First-principles data

crystal	symmetry	system	method	remark	result	measured
2H-SiC	-	hexagonal wurtzite as starting point	PET-MAD-S 1.6+D3(BJ) (machine-learned potential)	-	mean lattice thermal conductivity at 300 K 498.1 W/(m K); lattice thermal conductivity across the c axis at 300 K 531.5 W/(m K); lattice thermal conductivity along the c axis at 300 K 431.3 W/(m K); mean lattice thermal conductivity at 300 K with a single isotope of each element 549.4 W/(m K)	SiC (4H, P63mc): thermal conductivity 4.9 W/(cm K) (300 K), thermal conductivity 345 W/(m K) (single crystal, along c, 300 K, semi-insulating); SiC (hexagonal α, P63mc): thermal conductivity 490 W/(m K) (single crystal, in the basal plane, 298 K)
ordered Al0.75Ga0.25P	P-43m	-	PET-OMat-S (machine-learned potential)	-	mean lattice thermal conductivity at 300 K 41.65 W/(m K); mean lattice thermal conductivity at 300 K with a single isotope of each element 42.70 W/(m K)	-
GaBP2	P-4m2	P = 1.5 GPa	PET-OMat-S (machine-learned potential)	-	mean lattice thermal conductivity at 300 K 74.68 W/(m K); lattice thermal conductivity across the c axis at 300 K 81.84 W/(m K); lattice thermal conductivity along the c axis at 300 K 60.37 W/(m K); mean lattice thermal conductivity at 300 K with a single isotope of each element 81.79 W/(m K)	-
TiSiC2	P3m1	-	PET-OMAD-S (machine-learned potential)	doubtful	mean lattice thermal conductivity at 300 K 80.01 W/(m K); lattice thermal conductivity across the c axis at 300 K 94.91 W/(m K); lattice thermal conductivity along the c axis at 300 K 50.21 W/(m K); mean lattice thermal conductivity at 300 K with a single isotope of each element 86.15 W/(m K)	-
GaBPSb	P3m1	under biaxial strain of +3% in the (0001) plane	PET-OMAD-S (machine-learned potential)	-	mean lattice thermal conductivity at 300 K 47.48 W/(m K); lattice thermal conductivity across the c axis at 300 K 51.62 W/(m K); lattice thermal conductivity along the c axis at 300 K 39.19 W/(m K); mean lattice thermal conductivity at 300 K with a single isotope of each element 50.18 W/(m K)	-
ordered Mg0.5Zn0.5O	R-3m	under biaxial strain of +1.5% in the (11-20) plane	PET-OMAD-S (machine-learned potential)	-	mean lattice thermal conductivity at 300 K 7.839 W/(m K); lattice thermal conductivity across the c axis at 300 K 8.587 W/(m K); lattice thermal conductivity along the c axis at 300 K 6.344 W/(m K); mean lattice thermal conductivity at 300 K with a single isotope of each element 7.982 W/(m K)	-
α-quartz SiO2	-	+2.4% [0001] uniaxial strain	PET-MAD-S 1.6 (machine-learned potential)	-	mean lattice thermal conductivity at 300 K 5.908 W/(m K); lattice thermal conductivity across the c axis at 300 K 4.547 W/(m K); lattice thermal conductivity along the c axis at 300 K 8.631 W/(m K); mean lattice thermal conductivity at 300 K with a single isotope of each element 5.922 W/(m K)	unstrained SiO2 (quartz, P3121): thermal conductivity 7.7 W/(m K) (at Earth-surface temperature), thermal conductivity 10 W/(m K) (single crystal, along c, 300 K); unstrained SiO2 (α-quartz, P3121): thermal conductivity 7.5 W/(m K) (in the basal plane, 250 K)
defect chalcopyrite HgAl2S4	-	-	PET-OMat-S (machine-learned potential)	-	mean lattice thermal conductivity at 300 K 2.411 W/(m K); lattice thermal conductivity across the c axis at 300 K 2.308 W/(m K); lattice thermal conductivity along the c axis at 300 K 2.618 W/(m K); mean lattice thermal conductivity at 300 K with a single isotope of each element 2.422 W/(m K)	-
zincblende AlP	F-43m	-	GGA-PBEsol	-	mean lattice thermal conductivity at 300 K 83.84 W/(m K); mean lattice thermal conductivity at 300 K with a single isotope of each element 83.84 W/(m K)	thermal conductivity 0.9 W/(cm K) (zincblende)
ordered In0.25Sc0.25Al0.5N	R-3m	-	GGA-PBEsol	-	mean lattice thermal conductivity at 300 K 10.99 W/(m K); lattice thermal conductivity across the c axis at 300 K 13.12 W/(m K); lattice thermal conductivity along the c axis at 300 K 6.739 W/(m K); mean lattice thermal conductivity at 300 K with a single isotope of each element 11.00 W/(m K); lowest optical phonon at the zone centre (negative if imaginary) 116.4 cm⁻¹; mean electronic relative permittivity 7.633	-
delafossite CuGaO2	R-3m	-	PET-OMat-S (machine-learned potential)	-	mean lattice thermal conductivity at 300 K 18.27 W/(m K); lattice thermal conductivity across the c axis at 300 K 13.18 W/(m K); lattice thermal conductivity along the c axis at 300 K 28.45 W/(m K); mean lattice thermal conductivity at 300 K with a single isotope of each element 18.53 W/(m K)	-
CdCl2-type CdBr2	R-3m	-	PET-OMat-S+D3(BJ) (machine-learned potential)	-	mean lattice thermal conductivity at 300 K 1.692 W/(m K); lattice thermal conductivity across the c axis at 300 K 2.204 W/(m K); lattice thermal conductivity along the c axis at 300 K 0.669 W/(m K); mean lattice thermal conductivity at 300 K with a single isotope of each element 1.698 W/(m K)	-
Sc2GaN3	P-3m1	-	PET-OMat-S+D3(BJ) (machine-learned potential)	-	mean lattice thermal conductivity at 300 K 11.01 W/(m K); lattice thermal conductivity across the c axis at 300 K 12.07 W/(m K); lattice thermal conductivity along the c axis at 300 K 8.887 W/(m K); mean lattice thermal conductivity at 300 K with a single isotope of each element 11.08 W/(m K)	-
rocksalt SrS	Fm-3m	P = 6 GPa	PET-OMat-S (machine-learned potential)	-	mean lattice thermal conductivity at 300 K 21.80 W/(m K); mean lattice thermal conductivity at 300 K with a single isotope of each element 22.14 W/(m K)	-
layered LiCoO2	-	P = 3 GPa	PET-MAD-S 1.6 (machine-learned potential)	-	mean lattice thermal conductivity at 300 K 29.55 W/(m K); lattice thermal conductivity across the c axis at 300 K 39.80 W/(m K); lattice thermal conductivity along the c axis at 300 K 9.053 W/(m K); mean lattice thermal conductivity at 300 K with a single isotope of each element 30.12 W/(m K)	LiCoO2 (R-3m) at ambient pressure: thermal conductivity 4 W/(m K) (polycrystal, 280 K, steady-state)
rocksalt CaS	-	-	GGA-PBEsol	-	mean lattice thermal conductivity at 300 K 27.62 W/(m K); mean lattice thermal conductivity at 300 K with a single isotope of each element 29.72 W/(m K)	-
zinc-blende CdSe	F-43m	-	GGA-PBEsol	-	mean lattice thermal conductivity at 300 K 8.880 W/(m K); mean lattice thermal conductivity at 300 K with a single isotope of each element 9.198 W/(m K)	CdSe (P63mc): thermal conductivity 9 W/(m K) (295 K)
antifluorite Rb2S	-	P = 4 GPa	PET-MAD-S 1.6+D3(BJ) (machine-learned potential)	-	mean lattice thermal conductivity at 300 K 4.914 W/(m K); mean lattice thermal conductivity at 300 K with a single isotope of each element 4.960 W/(m K)	-
perovskite KMgF3	-	-	PET-OMAD-S (machine-learned potential)	-	mean lattice thermal conductivity at 300 K 5.670 W/(m K); mean lattice thermal conductivity at 300 K with a single isotope of each element 5.718 W/(m K)	thermal conductivity 10 W/(m K) (295 K)